Hg₃S₂O₇ (space group C2, #5)
functional: HSE
calculated minimum direct band gap: 2.94 eV
calculated band gap with SOC: 2.96 eV

Ba₄Pb₄Ti₃Nb₄O₂₄ (space group Cm, #8)
functional: HSE
calculated minimum direct band gap: 4.01 eV
calculated band gap with SOC: 3.71 eV
ρ: 7.13 g cm⁻³
energy relative to competing phases: 18 meV per atom

MgIn2GeAsP3 (space group Cm)
functional: HSE
calculated minimum direct band gap: 1.77 eV
ρ: 4.20 g cm⁻³

cesium sodium rhenium nitride (Cs₃NaRe₂N₆) (space group Cc, #9)
functional: r²SCAN
calculated minimum direct band gap: 1.90 eV

HgGa2Se2 (space group P-3m1)
functional: HSE06+D3
calculated minimum direct band gap: 1.61 eV
calculated band gap with SOC: 0.26 eV
ρ: 6.63 g cm⁻³
energy relative to competing phases: 86 meV per atom

stannite Cu2CdSiTe4 (space group I-42m)
functional: HSE
calculated minimum direct band gap: 1.32 eV
ρ: 5.72 g cm⁻³
energy relative to competing phases: -12 meV per atom
expt.: density 5.86 g/cm³ (stannite, 300 K, X-ray)

magnesium telluride (space group Pnnm, #58)
functional: r2SCAN+rVV10
calculated minimum direct band gap: 3.01 eV
expt.: MgTe (F-43m): band gap 3.5 eV (quoted in the Experimental column of Table 1)

MgIn4Se7 (space group P21)
functional: HSEsol
calculated minimum direct band gap: 1.63 eV
calculated band gap with SOC: 1.58 eV
ρ: 5.09 g cm⁻³
energy relative to competing phases: 19 meV per atom

calcite lutetium borate (space group R3̄c, #167)
functional: HSE
calculated minimum direct band gap: 7.30 eV

calcium hafnium zirconium sulfide (Ca₂HfZrS₆) (space group P2₁/c, #14)
functional: HSE
calculated minimum direct band gap: 2.16 eV
calculated band gap with SOC: 2.12 eV

cesium cadmium telluride (Cs₄Cd₃Te₇) (space group Cm, #8)
functional: HSE
calculated minimum direct band gap: 1.07 eV
calculated band gap with SOC: 0.97 eV

indium gallium fluoride (InGaF₆) (space group Fm3̄m, #225)
functional: HSE
calculated minimum direct band gap: 6.59 eV
calculated band gap with SOC: 6.58 eV

TiN2O2F6 (space group P-3m1)
functional: HSE
calculated minimum direct band gap: 4.69 eV

barium zirconate (space group I4/mcm, #140)
functional: HSE
calculated minimum direct band gap: 4.73 eV
ρ: 6.23 g cm⁻³
energy relative to competing phases: -48 meV per atom
expt.: BaZrO3 (cubic perovskite, Pm-3m): smallest direct gap 4.89 eV (UV-visible transmittance); BaZrO3 (cubic, Pm-3m): density 6.26 g/cm³ (theoretical density)

Na₅(CN₂)₂(N₃) (space group I4/mmm, #139)
functional: HSE
calculated minimum direct band gap: 4.03 eV

AlGeSi₃Te (space group R3̄m, #166)
functional: HSE
calculated minimum direct band gap: 1.80 eV

TlF (space group Cmcm)
functional: HSE
calculated minimum direct band gap: 3.15 eV

Be3MoN4 (space group Pmn21)
functional: HSE
calculated minimum direct band gap: 3.78 eV
calculated band gap with SOC: 3.58 eV

Pt₅SeS₄ (space group P4₂/m, #84)
functional: HSE
calculated minimum direct band gap: 1.65 eV

radium zirconium selenide (RaZrSe₃) (space group P6₃cm, #185)
functional: HSE
calculated minimum direct band gap: 0.46 eV

magnesium zinc sulfide (MgZnS₂) (space group Pna2₁, #33)
functional: HSE
calculated minimum direct band gap: 3.97 eV
ρ: 2.99 g cm⁻³
energy relative to competing phases: 14 meV per atom

YGeSbTe₄ (space group Cm, #8)
functional: HSE
calculated minimum direct band gap: 0.91 eV

HfGeCl₆ (space group R3, #146)
functional: HSE
calculated minimum direct band gap: 4.48 eV

BaSr₃Eu₂Mg₂Si₄O₁₆ (space group P2/c, #13)
functional: HSE
calculated minimum direct band gap: 3.24 eV

BPO₃ (space group R3, #146)
functional: r²SCAN
calculated minimum direct band gap: 5.37 eV

cesium zinc tin telluride (Cs₂ZnSnTe₄) (space group I4̄2m, #121)
functional: HSE
calculated minimum direct band gap: 2.08 eV
calculated band gap with SOC: 1.25 eV

ScGa3O6 (space group R3)
functional: HSE
calculated minimum direct band gap: 5.27 eV
calculated band gap with SOC: 5.12 eV

rubidium potassium gold antimonide (RbKAuSb) (space group Pmmn, #59)
functional: HSE
calculated minimum direct band gap: 1.54 eV
calculated band gap with SOC: 1.47 eV

CuZn₂Te₂I (space group P3m1, #156)
functional: HSEsol
calculated minimum direct band gap: 2.20 eV
ρ: 5.75 g cm⁻³
energy relative to competing phases: 15 meV per atom

sodium thorium bromide (Na₂ThBr₆) (space group Pnnm, #58)
functional: HSE
calculated minimum direct band gap: 5.45 eV

cesium gallium hafnium oxide (CsGaHf₂O₆) (space group Immm, #71)
functional: r2SCANh
calculated minimum direct band gap: 5.50 eV
ρ: 6.65 g cm⁻³
energy relative to competing phases: 96 meV per atom

VS2 (space group P63/mmc)
functional: HSE06+D3
calculated minimum direct band gap: 1.21 eV
ρ: 3.91 g cm⁻³
energy relative to competing phases: 121 meV per atom